Computed values

B2 Ba2 Hg1 O6 (R-3m), at p = 5 GPa by PBE0@PBE => computed E_gap 4.13 eV
Au3 In4 Sn2 (P-3m1), ordered, space group P-3m1, 67% unlike pairs by PET-OMat-S (machine-learned potential) => atomic volume 25.2 A^3/atom
wurtzite GaSb (P63mc) by r²SCAN => computed E_gap 0.38 eV [experimental value: GaSb (P63mc): band gap = 0.84 eV (nanostructure, monochromated valence EELS onset)]
divanadium hydride (V2H) (I41/amd) by PBEsol => atomic volume 9.3 A^3/atom
Ga3 In1 Se4 (P3m1), -1.2% [11-20] uniaxial strain by HSE06+D3(BJ) => computed E_g^dir 1.485 eV
BaAuInAs2 (P3m1), +1.5% uniaxial strain along [0001] by rev-vdW-DF2 => strain energy 1.068 meV per atom, uniaxial stress (tension positive) 0.863 GPa
TiSSe (P3m1) by r2SCAN+SOC => computed E_gap 0.00 eV
F2 H2 Mg1 Zn1 (Cmmm) by PBE+D2 (remark: doubtful: it includes the strain energy of another functional's geometry) => formation energy from the elements -1.49 eV atom⁻¹
titanium oxyfluoride (TiOF2) (P4/mmm), at p = 1.5 GPa by LDA (remark: doubtful) => electron effective mass m* 1.29 m_e
BaGeO3 (P63mc) by MACE-MPA-0 (machine-learned potential) => atomic volume 14.9 A^3/atom
Cd1 I6 Pb2 (P3m1) by SevenNet-l3i5+D3(BJ) (machine-learned potential) => elastic constant C44 4.07 GPa, Hill-averaged Poisson ratio 0.325
Co1 O2 Zn1 (P3m1), biaxial ε_∥ = +0.75%, (0001) plane by LDA+U (remark: not the ground state) => magnetization M 0.75 Bohr magnetons per atom
potassium chloride (KCl) by PBEsol => Hill-averaged Poisson ratio 0.272, polycrystalline longitudinal elastic wave velocity v_l 3.973 km s⁻¹, aggregate shear-wave velocity V_S 2.223 km s⁻¹, Θ_D (elastic) 236.3 K [experimental value: Poisson's ratio = 0.27 (cubic, polycrystal, 293 K), longitudinal speed of sound = 3.928 km/s (rock salt, single crystal, 297 K, Hill average of single-crystal elastic constants, resonance), transverse speed of sound = 2.18 km/s (sylvite, isotropic polycrystalline average), Debye temperature = 230 K (approximate)]
Ge3 Se4 Sn1 (Pm), biaxial ε_∥ = -1.5%, (001) plane by rev-vdW-DF2 => longest Sn bond length in the first coordination shell 2.819 Å, out-of-plane strain ε_⊥ for the (001) orientation 0.635 %
Bi1 Li1 Se6 Zr2 (Pmm2), at p = 2 GPa by PBEsol (remark: doubtful: the gap is so narrow that the bands may be inverted) => electron effective mass m* 0.42 m_e
Mg1 O2 Zn1 (P3m1), biaxial ε_∥ = -2%, (0001) plane by LAK => computed E_gap 2.48 eV [experimental value: Mg0.5Zn0.5O (alloy): band gap = 4.5 eV (film, metastable solid solution)]
Ti2MoIrSi4 (Pm) by PET-MAD-S 1.6 (machine-learned potential) => atomic volume 14.3 A^3/atom
Ga2 Ge1 Te4 (I-4m2), keeping the GeSc2Te4 lattice by PBEsol => mean nearest-neighbor separation 2.822 Å, mean Ga-site bond distance (CN = 6) 2.878 Å
PbHgS2 (P-4m2) by PBE => computed E_gap 0.53 eV
Al1 N2 Sc1 (P4/mmm), +2% [100] uniaxial strain by GW (G0W0 from PBE) => computed E_gap 1.66 eV
MgNi4S6 (R-3) by WC => electronic DOS in a window of about ±0.4 eV centered on the Fermi energy 0.605 states/eV per atom
Ga2 S1 Se1, free-standing 2D crystal, in-plane strain: +4.5%, biaxial by PBE+D3(BJ) => strain energy 33.08 meV per atom, mean normal membrane stress (tension positive) 3.613 N/m
Au1 F3 Mg1 (Pm-3m) by PET-MAD-S 1.6 (machine-learned potential) => formation energy from the elements -2.40 eV atom⁻¹
KHV2O6 (R3) by vdW-DF-C09 (remark: doubtful) => hole eff. mass (directional harmonic avg.) 4.029 m_e